{"formula": "Si2C3", "sg": "Imma", "xc": "optB86b-vdW", "remark": "doubtful: the k-mesh, or the interpolation on it, may be too coarse", "near-Fermi-level density of states (DOS, window half-width ≈ 0.2 eV) [states/eV per atom]": 0.240}
{"formula": "Zr3VN4", "sg": "Pm-3m", "xc": "PW91", "net magnetic moment μ [μB/atom]": 0.00}
{"formula": "trigonal Se", "sg": "P3_221", "case": "+1% biaxial strain in the (0001) plane", "xc": "PBE+D3(BJ)", "lowest zone-center optical phonon frequency (negative if imaginary) [cm-1]": 122.6}
{"formula": "Na2MnCl4", "sg": "Pbam", "xc": "GGA-PBE", "volume [Å^3/atom]": 23.2, "experiment": "volume 22.66 Å³/atom (diffraction)"}